{"compound": "tetragonal Ba7Sr8", "space_group": "P42/mnm", "method": "r2SCAN meta-GGA", "net spin moment [μ_B/atom]": 0.00}
{"compound": "tetragonal YRhSi", "space_group": "P4/nmm", "method": "r2SCAN meta-GGA", "net spin moment [μ_B/atom]": 0.10}
{"compound": "triclinic Fe9(PO4)8", "space_group": "P-1", "method": "r2SCAN+U", "net spin moment [μ_B/atom]": 0.12}
{"compound": "Cs2UBr4F2", "space_group": "C2/m", "method": "r2SCAN+U", "net spin moment [μ_B/atom]": 0.22}
{"compound": "orthorhombic CrUO4 (chromium monouranate)", "space_group": "Pbcn", "method": "r2SCAN+U", "net spin moment [μ_B/atom]": 0.67}
{"compound": "rhombohedral Rb4Ce3NpS8", "space_group": "R-3m", "method": "r2SCAN+rVV10", "net spin moment [μ_B/atom]": 0.44}
{"compound": "monoclinic K2YNpSe4", "space_group": "P2/m", "method": "r2SCAN+rVV10", "net spin moment [μ_B/atom]": 0.50}
{"compound": "GdPaTe4", "space_group": "Imm2", "method": "r2SCAN+rVV10", "net spin moment [μ_B/atom]": 1.37}
{"compound": "rhombohedral Y2Fe17", "space_group": "R-3m", "method": "r2SCAN meta-GGA", "net spin moment [μ_B/atom]": 2.26, "observed": "saturation moment per atom = 1.768 μB (powder, 4.2 K, vibrating sample magnetometer)"}
{"compound": "rhombohedral Sr3Ni2Rh7", "space_group": "R-3m", "method": "r2SCAN meta-GGA", "net spin moment [μ_B/atom]": 0.00}
{"compound": "monoclinic MgRh5", "space_group": "Cm", "method": "r2SCAN meta-GGA", "net spin moment [μ_B/atom]": 0.10}
{"compound": "orthorhombic Ca2BiCrO6", "space_group": "Cmc21", "method": "r2SCAN+U", "net spin moment [μ_B/atom]": 0.10}
{"compound": "MnRhPtZn", "space_group": "F-43m", "method": "r2SCAN meta-GGA", "net spin moment [μ_B/atom]": 0.00}
{"compound": "BaSrCa2Cu", "space_group": "P4/mmm", "method": "r2SCAN meta-GGA", "net spin moment [μ_B/atom]": 0.03}
{"compound": "tetragonal Cu6ZnFe2Sn3S12", "space_group": "I-4", "method": "r2SCAN meta-GGA", "net spin moment [μ_B/atom]": 0.00}
{"compound": "trigonal PbEu2S3", "space_group": "P-3m1", "method": "r2SCAN+rVV10", "net spin moment [μ_B/atom]": 2.33}
{"compound": "monoclinic TlIn2PuCl6", "space_group": "P21/c", "method": "r2SCAN+U", "net spin moment [μ_B/atom]": 0.50}
{"compound": "LiAc3Cr2O9", "space_group": "C2", "method": "r2SCAN+U", "net spin moment [μ_B/atom]": 0.00}
{"compound": "monoclinic NaCrSnSe4", "space_group": "Pm", "method": "r2SCAN+rVV10", "net spin moment [μ_B/atom]": 0.00}
{"compound": "rhombohedral PbPaBr6", "space_group": "R-3", "method": "r2SCAN+rVV10", "net spin moment [μ_B/atom]": 0.12}
{"compound": "monoclinic Mg2CrBr6", "space_group": "C2/m", "method": "r2SCAN+U+rVV10", "net spin moment [μ_B/atom]": 0.00}
{"compound": "tetragonal ScHfTi2As2", "space_group": "I4mm", "method": "r2SCAN meta-GGA", "net spin moment [μ_B/atom]": 0.00}
{"compound": "monoclinic V(BF4)F", "space_group": "C2/c", "method": "r2SCAN+U", "net spin moment [μ_B/atom]": 0.00}
{"compound": "hexagonal CrNb3Se6", "space_group": "P6322", "method": "r2SCAN meta-GGA", "net spin moment [μ_B/atom]": 0.30}
{"compound": "Ba4YIr3O12", "space_group": "C2/m", "method": "r2SCAN meta-GGA", "net spin moment [μ_B/atom]": 0.00}
{"compound": "hexagonal Fe3Al9Si", "space_group": "P63/mmc", "method": "r2SCAN meta-GGA", "net spin moment [μ_B/atom]": 0.00}
{"compound": "monoclinic CaGe2VO6", "space_group": "C2/c", "method": "r2SCAN+U", "net spin moment [μ_B/atom]": 0.00}
{"compound": "tetragonal OsO2Br2", "space_group": "I4/mmm", "method": "r2SCAN+rVV10", "net spin moment [μ_B/atom]": 0.00}
{"compound": "orthorhombic Na2TlGdO4", "space_group": "Fmmm", "method": "r2SCAN meta-GGA", "net spin moment [μ_B/atom]": 0.00}
{"compound": "orthorhombic Bi3CuO6", "space_group": "Cmc21", "method": "r2SCAN meta-GGA", "net spin moment [μ_B/atom]": 0.02}
{"compound": "orthorhombic Mg3Mn4O7", "space_group": "Immm", "method": "r2SCAN+U", "net spin moment [μ_B/atom]": 0.00}
{"compound": "Hf2MnAg", "space_group": "P4/mmm", "method": "r2SCAN meta-GGA", "net spin moment [μ_B/atom]": 0.00}